Simulation summary

Q: What does DFT (PBEsol) give for MgZnO2 in R-3m (uniaxial strain ∥ [1-100]: -1.6%)?
A: The c lattice constant is 14.67 Å, the density is 5.333 g/cm³, the mean distance to the closest neighbouring atom is 2.087 Å, the minimum first-shell coordination distance d_min of O is 2.080 Å, the first-shell O bond distance (max.) is 2.151 Å and the avg. transverse strain εT is 0.449 %.

Measurements on SrRuO3 (Pnma) find an ordered moment of 1.4 μB (for Ru, at a low temperature, by neutron diffraction, on a powder).
Task: estimate the DFT (PBEsol) result for SrRuO3 in I4/mcm.
Answer: DOS near EF (about ±0.2 eV) 1.114 states/eV per atom and largest local spin magnetic moment μ_spin 0.000 μ_B

Q: What does PET-MAD-S 1.6 (machine-learned potential) give for ZrTiO4 in Cmmm (-1.6% biaxial strain in the (100) plane)?
A: The atomic volume is 11.3 Å^3/atom.

Q: What does DFT (PBE) give for TaMoC2 in R-3m (at 6 GPa)?
A: The relative volume variation is -1.755 %.